According to GGA-PBE, a 2D sheet of calcium iodide has an ionization energy of 6.98 eV.
According to GGA-PBEsol, magnesium oxide (biaxial ε∥ = -1.5%, (111) plane) has an atomic volume of 9.1 Å³ per atom. Measurements on unstrained MgO (Fm-3m) find a volume of 9.34 Å³/atom (diffraction).
According to rSCAN, the Mo-Ag compound MoAg (space group #51) (remark: doubtful: it includes the strain energy of another functional's geometry) has a heat of formation of 0.53 eV per atom.
According to LDA, titanium monosilicide (space group #65) (-2.4% [001] uniaxial strain) (remark: without LO-TO splitting) has an ω_max(Γ) of 391 cm^-1.